formula  symmetry  case  theory  remark  calculated smallest direct gap [eV]  expt.
Cd3S3SeSn  R3m, No. 160  -  HSE06  doubtful  1.527  -
F6NaRb2Tl  R-3, No. 148  -0.75% (0001) biaxial strain  r2SCAN  -  4.424  -
Na2O4PTl  I-42m, No. 121  -  DD-r2SCANH  -  6.095  -
HfZrTi2Ni4Ge4  Pm  -  N12-SX  -  0.820  -
cubic Na3Sb  -  +0.75% (001) biaxial strain  PBEsol  -  0.463  unstrained Na3Sb (α, P63/mmc): band gap 1.1 eV
KTaO3  Pm-3m  -  DD-r2SCANH  -  4.660  smallest direct gap 4.15 eV (295 K, spectroscopic ellipsometry)
MgS  Pmmn, No. 59  -  WC  -  3.198  -
pyrite N2Pt  -  uniaxial strain ε = -0.75% along [001]  PBEsol  -  1.795  -
monoclinic Y2O3  C2/m  -  PBEsol  -  4.193  Y2O3 (Ia-3): band gap 5.6 eV (approximate)
HP1-S2Si  -  at 8 GPa  HSE06+D3  -  3.167  -
AgCu2PS4  Pmn21, No. 31  +1.6% biaxial (001) strain at constant perpendicular cell length  HSE06  -  2.471  -
Si5Sn  I-4m2, No. 119  uniaxial strain ∥ [001]: +3%, transverse dimensions constant  HSE06  -  1.030  -